Computed values

Task: estimate the GGA-PBEsol result for ordered Hf0.5Zr0.5SiO4 [I-4, No. 82] (+1.2% equibiaxial strain in (001)) (remark: without LO-TO splitting).
Answer: highest Γ-point phonon frequency 850 cm-1
In the lab, unstrained Hf0.5Zr0.5SiO4 (alloy, I41/amd) shows a highest zone-centre phonon of 1014 cm⁻¹ (Raman spectroscopy).

Task: estimate the HISS result for Ca4MgTe5 [Immm, No. 71] (-1% equibiaxial strain in (001)).
Answer: calculated VBM–CBM gap 2.68 eV

Q: What does MACE-MPA-0 (machine-learned potential) give for Ba3Lu2O7 [I4/mmm, No. 139] (+1% equibiaxial strain in (110))?
A: The E(ε) − E(0) is 1.483 meV per atom and the average of the two in-plane principal stresses (tension taken as positive) is 1.353 GPa.

Q: What does r²SCAN give for Cs2TeI3Cl3 [Fmm2, No. 42]?
A: The mass density is 3.995 g/cm^3, the average distance from each atom to its closest neighbor is 2.999 angstrom, the unit-cell parameter a is 11.22 angstrom, the cell length b is 11.25 angstrom, the cell parameter along the c axis is 11.60 angstrom and the mean nearest-neighbor distance dNN(I) is 2.946 angstrom.

Task: estimate the GGA-PBEsol result for Ba2Mg3Al [R-3m].
Answer: DOS within ~0.2 eV of EF 0.836 states/eV per atom, GH 16.55 GPa, Hill Young's modulus EH 41.39 GPa, elastic stiffness constant C11 50.13 GPa, elastic stiffness constant C12 18.34 GPa and elastic stiffness constant C13 15.78 GPa

Q: What does GGA-PBEsol give for In2GaP3 [I-4m2] (at 2 GPa)?
A: The wavenumber of the lowest-lying optical phonon at the Brillouin zone centre (negative if imaginary) is 58.95 cm-1, the average κL at 300 K is 36.80 W/mK, the in-plane (⊥ c) lattice thermal conductivity at 300 K is 40.41 W/mK and the average κL at 300 K (isotopically pure) is 37.63 W/mK.

Q: What does BLYP give for Ge4Si [I4/mmm]?
A: The formation energy per atom is 0.50 eV atom⁻¹.

Task: estimate the GGA-PBEsol result for Ce3YO [Pm-3m] (at 0.5 GPa).
Answer: calculated VBM–CBM gap 0.00 eV

Q: What does r²SCAN give for WCo3Al2 [P4/mmm] (-0.75% biaxial strain in the (001) plane)?
A: The cell volume per atom is 11.6 A^3/atom.

Q: What does PET-OMat-S (machine-learned potential) give for ordered Sc0.5In0.5N [Pmmn, No. 59] (remark: without LO-TO splitting)?
A: The highest Γ-point phonon frequency is 545 cm-1.

Q: What does CAM-B3LYP give for SnPb3SSe3 [R3m, No. 160]?
A: The calculated VBM–CBM gap is 2.45 eV.

Q: What does MS-PBEl give for ordered CaCd0.5Zn0.5Se2 [R3m, No. 160]?
A: The mh* (harmonic average over directions) is 0.532 mₑ.

Q: What does GGA-PBEsol give for Ga2Al2N3As [P3m1, No. 156] (P = 5 GPa) (remark: without LO-TO splitting)?
A: The highest Γ-point phonon frequency is 691 cm-1.

Task: estimate the r²SCAN result for ordered In0.25Ga0.75As [I-42m, No. 121] (P = 6 GPa).
Answer: cell volume per atom 22.4 A^3/atom

Q: What does LAK give for β-niobium subcarbide?
A: The DOS within ~0.2 eV of EF is 0.400 states/eV per atom.

Task: estimate the r²SCAN result for La3YLu2Se3S3 [Cm, No. 8].
Answer: mass density 6.840 g/cm^3, average distance from each atom to its closest neighbor 2.780 angstrom, unit-cell parameter a 6.965 angstrom, cell length b 12.06 angstrom, cell parameter along the c axis 7.254 angstrom and angle β between the conventional lattice vectors a and c 108.7 deg

Task: estimate the MACE-MPA-0 (machine-learned potential) result for Sn2Sb2Te4Se [Cm].
Answer: cell volume per atom 33.9 A^3/atom

Task: estimate the LDA result for PdAuIn2 [P-3m1] (+1.5% biaxial strain in the (0001) plane) (remark: without LO-TO splitting).
Answer: highest Γ-point phonon frequency 216 cm-1

Task: estimate the GGA-PBEsol result for Ba3SrBi2O [Immm, No. 71] (remark: doubtful: the cell and its end members may not have kept one structure).
Answer: mixing energy relative to Ba4Bi2O and Sr4Bi2O in the I4/mmm structure -15.33 meV per atom

Task: estimate the OFR2 result for Ti4AuAsO2 [P-6m2, No. 187] (remark: doubtful: it includes the strain energy of another functional's geometry).
Answer: formation energy per atom -1.54 eV atom⁻¹

Q: What does r²SCAN+SOC give for W2MoSi [Ama2, No. 40] (same cell size and shape as V2MoSi)?
A: The calculated VBM–CBM gap is 0.00 eV.

Q: What does rSCAN give for TiNiGe [P4/nmm, No. 129]?
A: The formation energy per atom is -0.66 eV atom⁻¹.

Task: estimate the HSE result for Ni2AuAg [Fm-3m] (remark: doubtful: the run may have ended in a false, metastable or unconverged electronic or spin state).
Answer: wavenumber of the lowest-lying optical phonon at the Brillouin zone centre (negative if imaginary) 158.9 cm-1

Task: estimate the vdW-DF3-opt1 result for Rb2CaMgSb2 [P-4m2, No. 115].
Answer: calculated VBM–CBM gap 1.11 eV